When D03-ordered triiron aluminide is calculated with TPSS, the magnetic moment per atom is 1.5 μB per atom. Experiment gives it a saturation moment per atom of 1.3 μB. We ran r²SCAN on SnO in Pmn21 and found that its calculated band gap is 1.6 eV. In the lab, SnO (P4/nmm) shows a band gap of 0.7 eV. When CuAu-ordered Ga2AsSb in P-4m2 (+3% uniaxial strain along [001]) is calculated with GGA-PBE, the lattice parameter along the a axis is 4.196 Å, the length of lattice vector c is 6.158 Å, the theoretical density is 5.149 g cm⁻³, the average distance from each atom to its closest neighbor is 2.573 Å, the shortest Sb–neighbor distance in the first coordination shell is 2.664 Å and the maximum first-shell bond length around antimony is 2.664 Å. We ran PET-OMAD-S+D3(BJ) (machine-learned potential) on sinoite (disilicon dinitride oxide) (under uniaxial strain of -0.5% in the [001] direction) and found that its energy difference ΔE with respect to the unstrained lattice is 0.246 meV per atom and its uniaxial stress σ (positive in tension) is -1.354 GPa. We ran r²SCAN on an isolated sheet of ordered Hf0.5Ti0.5S2 and found that its average in-plane Young's modulus of the sheet is 84.75 N/m. We ran PET-MAD-S 1.6 (machine-learned potential) on titanium disilicide in Fm-3m (remark: without LO-TO splitting) and found that its highest optical phonon frequency at Γ is 294 cm^-1. We ran rigid-ion Morse (force field) on Ti3Sr2BaO9 in Cmmm and found that its B_0 is 167 GPa. When WCu2ZnO4 in P4/mmm is calculated with r²SCAN, the electronic density of states near the Fermi level (within about 0.2 eV) is 0.493 states/eV per atom. We ran GFN1-xTB (tight binding) on SiGe in Pmna (-1% biaxial strain in the (001) plane) and found that its energy difference ΔE with respect to the unstrained lattice is 1.796 meV per atom and its mean in-plane stress (negative in compression) is -1.265 GPa. When tin monosulfide in Pnma (in the SnSe lattice) is calculated with rVV10, the average distance from each atom to its closest neighbor is 2.671 Å and the average S-site bond length (3 nearest neighbors) is 2.729 Å. We ran PET-MAD-S 1.6 (machine-learned potential) on AlIn2NSb2 in C2/m (remark: without LO-TO splitting) and found that its highest optical phonon frequency at Γ is 1083 cm^-1. When HfO2 in P42/nmc (-3.6% biaxial strain in the (100) plane, other dimensions held) is calculated with PET-MAD-S 1.6 (machine-learned potential), the frequency of the lowest Γ-point optical mode (negative values denote imaginary frequencies) is 112.5 cm^-1. We ran GGA-PBEsol on HfTi3Se8 in I-42m and found that its enthalpy of formation is -0.9 eV atom⁻¹. We ran GGA-PBE on rock-salt magnesium selenide in Fm-3m (under uniaxial strain of +1.5% in the [110] direction) and found that its calculated band gap is 1.6 eV. Experiment gives unstrained MgSe (zincblende, F-43m) a band gap of 4.0 eV. When SnCoAg2 in Fm-3m is calculated with GGA-PBEsol, the magnetic moment per atom is 0.4 μB per atom. When ordered LiGa0.5Al0.5O2 in C2/m (under biaxial strain of -1% in the (001) plane) is calculated with SevenNet-l3i5 (machine-learned potential), the atomic volume is 9 Å3/atom. When In2Sc2YN5 in R-3m (under biaxial strain of -0.5% in the (11-20) plane) is calculated with GGA-PBEsol, the calculated lowest direct band-gap energy E_dir is 1.762 eV. When TaWS4 in Cm (+1.2% uniaxial strain along [100]) is calculated with PBE+D3(BJ), the energy difference ΔE with respect to the unstrained lattice is 0.339 meV per atom and the uniaxial stress σ (positive in tension) is 0.678 GPa. We ran optB88-vdW on phosphorus trichloride in R-3 (under an applied pressure of 1 GPa) and found that its atomic volume is 26 Å3/atom. We ran SevenNet-l3i5 (machine-learned potential) on hexagonal NiMg2 and found that its atomic volume is 17 Å3/atom. In experiments on NiMg2 (P6222), the volume is 17.25 Å³/atom (diffraction). We ran LDA on Mn2Sb2Te5 in P-3m1 (+1.5% shear strain between [1-100] and [0001]) and found that its magnetic moment per atom is 1.1 μB per atom. When HfSiC2 in Cm is calculated with SevenNet-0 (machine-learned potential), the atomic volume is 13 Å3/atom. We ran GGA-PBEsol on HfBa2Te4 in I4/mmm (remark: doubtful) and found that its electronic density of states near the Fermi level (within about 0.2 eV) is 0.099 states/eV per atom. We ran MACE-MPA-0 (machine-learned potential) on copper indium oxide in P3m1 (under biaxial strain of -1.5% in the (0001) plane) and found that its atomic volume is 14 Å3/atom. Experiment gives unstrained CuInO2 (R-3m) a volume of 13.60 Å³/atom (diffraction). We ran PBE0@PBE on tetragonal lanthanum oxychloride and found that its calculated lowest direct band-gap energy E_dir is 7.127 eV. When PdNi in R-3m is calculated with PET-OMat-S (machine-learned potential), the atomic volume is 13 Å3/atom. When ordered Hf0.125Ti0.875Si in Cm (-2.4% [010] uniaxial strain, lateral dimensions fixed) is calculated with r²SCAN, the electronic density of states near the Fermi level (within about 0.4 eV) is 0.353 states/eV per atom, the energy difference ΔE with respect to the unstrained lattice is 8.602 meV per atom and the uniaxial stress σ (positive in tension) is -7.254 GPa. When ReW3Se2Te6 in Pm is calculated with LDA, the electronic density of states near the Fermi level (within about 0.4 eV) is 0.348 states/eV per atom. When FeNi3 in I4/mmm (+1.5% [110] uniaxial strain, lateral dimensions fixed) is calculated with GGA-PBE, the calculated band gap is 0.0 eV. We ran PBEsol0 on ordered In0.8Al0.2As in R3m and found that its calculated lowest direct band-gap energy E_dir is 1.087 eV. When YMg2B6 in Cmmm is calculated with revTPSS, the calculated band gap is 0.0 eV. When ordered Sc0.5Al0.5N in P4/mmm is calculated with vdW-DF-C09, the direction-averaged hole mass m_h (harmonic mean) is 0.304 m_e.